When α-MoSi2 in #139 is calculated with DFT-LDA, the atomic volume is 13 Å³/atom. As measured, it has a volume of 13.42 Å³/atom (diffraction).
We ran GGA-PBE on AgF12LiSb2 in #166 (at 2.5 GPa) and found that its atomic volume is 17 Å³/atom.
We ran GGA-PBEsol on HfO8Zr3 in #115 (-1.5% biaxial strain in the (110) plane) and found that its atomic volume is 11 Å³/atom.
When Ag2AuMg3Y3 in #38 is calculated with r2SCAN meta-GGA, the atomic volume is 23 Å³/atom.